In experiments on SiC (F-43m), the volume is 10.35 Å³/atom (diffraction). With r2SCAN, we obtain for β-silicon carbide a cell volume per atom of 10 Å^3/atom.